First-principles data

PBEsol run on triclinic AlGa3Sb4 in P1, Cm ordering, 42% unlike pairs finished: mean atomic volume = 28.7 Å³/atom
AM05 run on fluorite-type CoSi2 in Fm-3m finished: mean atomic volume = 12.4 Å³/atom; vs lab value: volume 12.87 Å³/atom (diffraction)
SevenNet-0 (machine-learned potential) run on InBP2 in P-4m2 finished: mean atomic volume = 17.6 Å³/atom
PBE run on β-quartz germanium dioxide finished: mean atomic volume = 17.1 Å³/atom; vs lab value: GeO2 (P42/mnm): volume 9.20 Å³/atom (diffraction)
PBE+D3(BJ) run on Zn3SSeTe in P3m1, +1.5% biaxial strain in the (0001) plane finished: mean atomic volume = 23.7 Å³/atom
MACE-MPA-0 (machine-learned potential) run on orthorhombic AlCuPtAs in Pmn2_1 (remark: doubtful: it relaxed to a cell whose proportions differ from the given one's by over 8%) finished: mean atomic volume = 15.8 Å³/atom
PET-MAD-S 1.6 (machine-learned potential) run on Ti3NiSi4 in Pmc21 finished: mean atomic volume = 14.2 Å³/atom
LDA run on trigonal Zn3MgO4 in P3m1, +1.5% [0001] uniaxial strain finished: mean atomic volume = 11.6 Å³/atom
PET-OMAD-S (machine-learned potential) run on tetragonal AgHf2 in I4/mmm finished: mean atomic volume = 19.9 Å³/atom
r²SCAN run on tetragonal Ru6NbAl in P4/mmm, (001) in-plane biaxial strain of +1.2% finished: mean atomic volume = 14.3 Å³/atom
PET-OMat-S (machine-learned potential) run on orthorhombic Mo6W in Fmmm, (001) in-plane biaxial strain of +1.5% finished: mean atomic volume = 16.1 Å³/atom
optB88-vdW run on AlTaSe4 in P-6m2, at 1 GPa finished: mean atomic volume = 21.9 Å³/atom